DFT results

PBEsol gives Al2PSb (P3m1) (uniaxial [11-20] strain of -1%) a unit-cell parameter a of 4.095 angstrom, a cell parameter along the c axis of 6.783 angstrom, a density of 3.508 g/cm3, a mean nearest-neighbour distance of 2.448 angstrom, a shortest Sb–neighbor distance in the first coordination shell of 2.586 angstrom and a d_max from Sb to its first coordination shell of 2.662 angstrom.
EAM (force field) gives dhcp aluminum ((0001)-plane biaxial strain: +1%) an atomic volume of 16.6 Å^3/atom. In experiments on unstrained Al (Fm-3m), the volume is 16.41 Å³/atom (diffraction).
PBE+D3(BJ) gives Janus SnSSe (P3m1) an atomic volume of 24.0 Å^3/atom.
HSE06@PBE predicts that CsO (Immm) (on the lattice of RbO) has a calculated Eg^dir of 3.636 eV.
PBE predicts that SnGe (Pmma) has a Debye temperature (elastic) of 236.0 K.
PBE gives germanium diselenide (GeSe2) (Fdd2) ((001)-plane biaxial strain: +1.5%) (remark: doubtful) a hole effective mass (harmonic mean over directions) of 2.966 mₑ.
PBEsol predicts that Zr2Fe4SnC (P4/mmm) (on the lattice of Ti2Fe4SnC) (remark: doubtful) has a density of states within about 0.2 eV of the Fermi energy of 0.333 states/eV per atom.
PET-OMat-S (machine-learned potential) gives Au2Cu2BiSb (I4mm) an atomic volume of 19.8 Å^3/atom.
LDA gives 3R-molybdenum disulfide a bulk modulus of 67 GPa. Measurements on it find a bulk modulus of 49 GPa (3-layer polytype, powder, 300 K, synchrotron X-ray diffraction).
PBEsol gives HfZrTi2Ge4Si4 (C2) (uniaxial [100] strain of -1.2%) a unit-cell parameter a of 8.734 angstrom, a length of lattice vector b of 8.565 angstrom, a cell parameter along the c axis of 5.020 angstrom, a density of 6.795 g/cm3, a mean nearest-neighbour distance of 2.606 angstrom and a shortest Hf–neighbor distance in the first coordination shell of 2.621 angstrom.
GFN1-xTB (tight binding) predicts that W3MoS2Se6 (P3m1) (+0.8% biaxial strain in the (0001) plane) has an energy difference ΔE with respect to the unstrained lattice of 1.441 meV per atom and an average in-plane stress (tensile positive) of 1.534 GPa.
PBE gives Ga2PSb (R3m) (cell parameters taken from In2PSb) (remark: without LO-TO splitting) an ω_max(Γ) of 252 cm⁻¹.